Calculated properties

| Crystal | Space group | Case | Method | Remark | Result | measured |
|---|---|---|---|---|---|---|
| CaMgAsO4F | C2/c | at 12 GPa | r2SCAN+D3(BJ)-ATM | - | volume 10.9 Å^3/atom | CaMgAsO4F (C2/c) at ambient pressure: volume = 12.11 Å³/atom (diffraction) |
| YC2 | P6/mmm, hexagonal | - | PBEsol | - | D(E) averaged from about 0.2 eV below to about 0.2 eV above EF 0.397 states/eV per atom; average Fermi velocity 6.484 10⁵ m/s | - |
| BaSrCaAs2 | Cmc21, orthorhombic | - | r2SCAN | without LO-TO splitting | highest optical phonon frequency at Γ 241 cm-1 | - |
| A15 W | - | biaxial ε∥ = -2.4%, (110) plane | HSE06 | - | minimum optical phonon frequency ω_min at the Γ point (imaginary modes negative) 102.3 cm-1 | - |
| Ca5AsP7 | Cm, monoclinic | - | HSE06 | - | calculated bandgap 1.81 eV | - |
| RbIrSe2 | P-3m1, trigonal | - | PBEsol | - | directionally averaged hole effective mass (harmonic mean) 0.869 m_0; G_VRH 34.04 GPa; Young's modulus (Voigt–Reuss–Hill average) 86.60 GPa; C11 130.3 GPa; C12 46.16 GPa | - |
| Ti4AsN2S | P-6m2, hexagonal | - | SCAN | - | volume 12.4 Å^3/atom | - |
| HfSi2GeO8 | Cmmm | - | r2SCAN+rVV10 | - | volume 9.3 Å^3/atom | - |
| W2MoC2Si | Cm, monoclinic | - | PBEsol | - | formation energy from the elements 0.07 eV atom⁻¹ | - |
| Nb2S | P4/nmm, tetragonal | +2% [110] uniaxial strain | HSEsol | - | calculated bandgap 0.00 eV | - |
| ZnSbI | Cmcm | - | HSE06+D3(BJ) | - | minimum optical phonon frequency ω_min at the Γ point (imaginary modes negative) 23.50 cm-1 | - |
| MgHgZn2S4 | P3m1, trigonal | - | PBEsol | without LO-TO splitting | highest optical phonon frequency at Γ 380 cm-1 | - |
| HfRh4Zn2Ga | P4/mmm, tetragonal | - | SCAN | - | volume 14.0 Å^3/atom | - |
| W3TiC4 | Amm2, orthorhombic | - | PBEsol | - | electron-phonon resistivity at 300 K 48.1 uOhm cm | - |
| MgSc2Se | R-3m | - | MACE-MPA-0 (machine-learned potential) | - | bulk modulus 52 GPa | - |
| hexagonal Sc3In | P63/mmc | - | OFR2 | - | D(E) averaged from about 0.2 eV below to about 0.2 eV above EF 1.835 states/eV per atom | - |
| CsTlIn2I4 | P2/m, monoclinic | -0.5% [010] uniaxial strain | r2SCAN | - | volume 46.8 Å^3/atom | - |
| FeAl | Pm-3m, cubic | - | r2SCAN | - | lattice parameter along the a axis 2.851 Å; density ρ 5.938 g/cm³; average nearest-neighbor distance 2.469 Å | a = 2.903 Å (CsCl type), density = 5.56 g/cm³ |
| Co3Si | Pm-3m | +1.5% biaxial strain in the (111) plane | r2SCAN | doubtful: the run may have ended in a false, metastable or unconverged electronic or spin state; without LO-TO splitting | highest optical phonon frequency at Γ 346 cm-1 | - |
| Zr4Te3Se5 | Cm, monoclinic | - | rVV10 | - | bulk modulus 31 GPa | - |
| ReAlSn | I4mm, tetragonal | - | r2SCANh | - | calculated smallest valence-to-conduction band gap at the same k-point 1.549 eV | - |
| HfRhNiSn | F-43m | - | r2SCAN | - | C44 67.45 GPa; polarization-averaged intraband plasma energy 3.729 eV; bulk resistivity × MFP, directional mean 13.59 10⁻¹⁶ Ω m²; Poisson's ratio from the Hill-averaged bulk and shear moduli 0.403 | - |
| Sr2CdO3 | I4/mmm | - | PBEsol | doubtful | directionally averaged hole effective mass (harmonic mean) 1.239 m_0 | - |
| LiOsCl6 | P-1, triclinic | - | HSE06 | - | maximum site-projected spin moment 2.102 Bohr magnetons | - |
| ZnAgIn2Al6 | Amm2, orthorhombic | - | BEEF-vdW | - | polycrystalline longitudinal sound velocity 4.474 km/s; aggregate shear-wave velocity VS 2.427 km/s; elastic-constant Debye temperature TD 296.0 K | - |
| CdLa3O | Pm-3m, cubic | +2% [110] uniaxial strain | HSE06 | - | minimum optical phonon frequency ω_min at the Γ point (imaginary modes negative) 71.62 cm-1 | - |
| SrNi2B2N | I4/mmm, tetragonal | - | PBEsol | - | D(E) averaged from about 0.2 eV below to about 0.2 eV above EF 0.521 states/eV per atom; G_VRH 68.04 GPa; Young's modulus (Voigt–Reuss–Hill average) 179.1 GPa; C11 227.9 GPa; C12 138.6 GPa; C13 134.6 GPa | - |
| AgInTe2 | C2 | - | r2SCAN | - | volume 34.1 Å^3/atom | AgInTe2 (I-42d): volume = 33.02 Å³/atom (diffraction) |
| CaMg3Sb2N6 | P1, triclinic | - | PBEsol | - | minimum optical phonon frequency ω_min at the Γ point (imaginary modes negative) 133.2 cm-1; ε∞ (isotropic average) 5.609; long-wavelength index of refraction (isotropic average) 2.368 | - |
| Sr3S2Se | P-3m1, trigonal | with the lattice vectors of Ba3S2Se | HSE06 | - | calculated smallest valence-to-conduction band gap at the same k-point 3.397 eV | - |
| Y2ScInN4 | P4/mmm, tetragonal | biaxial ε∥ = -1%, (001) plane | PET-MAD-S 1.6 (machine-learned potential) | - | strain energy 3.228 meV/atom; average of the two in-plane principal stresses (tension taken as positive) -3.946 GPa | - |
| antiperovskite Ti3InC | - | - | PET-OMAD-S (machine-learned potential) | - | bulk modulus 147 GPa | - |